At the MACE-MPA-0 (machine-learned potential) level, Ga2AlP3 (I-4m2) shows a formation energy per atom of -0.50 eV per atom.

At the SevenNet-l3i5 (machine-learned potential) level, Zn6WTeN8 (Pm) (-2.4% uniaxial strain along [001]) shows an average volume per atom of 12.7 A^3/atom.

According to HSEsol, cubic perovskite PbSnO3 has a calculated band gap of 3.06 eV. As measured, PbSnO3 (Fd-3m) has a band gap of 2.8 eV (powder, UV-vis diffuse reflectance).

According to LDA+U, MnSeO4 (Pnma) (remark: not the ground state) has a maximum site-projected spin moment of 4.488 μB. As measured, MnSeO4 (Pnma) has an ordered moment of 4.95 μB (β, ZnSO4 type, for Mn, 5 K, neutron diffraction).

According to PET-OMAD-S (machine-learned potential), SrSnO3 (Pm-3m) (in the unit cell of BaSnO3) has a K0 of 120 GPa.

At the MS2 level, ordered Ta0.4Nb0.6N (R-3m) (20 GPa) shows an average volume per atom of 10.1 A^3/atom.

At the DFT-HSE06 level, Ti4CrMoN6 (C2/m) shows a net magnetization of 0.22 μB/atom.

According to PET-OMat-S (machine-learned potential), CdHgSeTe (R3m) has a formation energy per atom of -0.36 eV per atom.

At the DFT-PBEsol level, L10 NiFe (P4/mmm) (3 GPa) shows a net magnetization of 1.56 μB/atom. In the lab, Fe0.5Ni0.5 (alloy, Fm-3m) at ambient pressure shows a saturation moment per atom of 1.56 μB (single crystal, 300 K, disordered, volume magnetization).

At the DFT-r2SCAN level, HfZr2N3 (Cm) shows a calculated band gap of 0.00 eV.

According to rev-vdW-DF2, TaSi3C3Sn (R3m) has a crystal density of 6.520 g/cc, an average nearest-neighbor distance of 2.021 Å, a cell parameter a of 3.092 Å, a cell parameter along the c axis of 38.76 Å and an average distance from the Ta site to its first coordination shell of 2.664 Å.

According to DFT-PBEsol, AsB3O6 (C2) (remark: without LO-TO splitting) has a highest optical phonon frequency at Γ of 1468 cm-1.

At the MACE-MPA-0 (machine-learned potential) level, monoclinic Cu6Sn5 (ε_biax = -3% in the (001) plane) shows an average volume per atom of 17.8 A^3/atom. As measured, unstrained Cu6Sn5 (C2/c) has a volume of 17.78 Å³/atom (diffraction).

According to DFT (LDA), MoCu (P-6m2) has a crystal density of 9.911 g/cc, an average nearest-neighbor distance of 2.629 Å, a cell parameter a of 2.629 Å, a cell parameter along the c axis of 4.464 Å and a mean distance d_avg of the 12 nearest atoms from the Cu site of 2.664 Å.

According to DFT-PBE, Y3Fe3Sb4 (Fdd2) has a cell parameter a of 13.52 Å, a unit cell dimension b of 13.67 Å and a cell parameter along the c axis of 9.649 Å.

At the SevenNet-0 (machine-learned potential) level, SrAl2NbO6 (R32) shows a softest optical mode frequency at q = 0 (negative if unstable) of -228.7 cm-1.